Formula & Space group & Functional & Computed VBM–CBM gap [eV] & experimental value \\
\hline
BeGeF4 & C2221 & HSE06+D3 & 6.1 & - \\
cubic ordered Mg0.25Zn0.75Se & P-43m & hybrid DFT (HSE06) & 2.6 & - \\
hexagonal KCuTe & P-6m2 & hybrid DFT (HSE06) & 1.6 & - \\
tetragonal Li4WO5 & I4 & r2SCANh & 4.6 & Li4WO5 (P-1): optical gap 4.12 eV (powder, absorption onset in UV-Vis diffuse reflectance) \\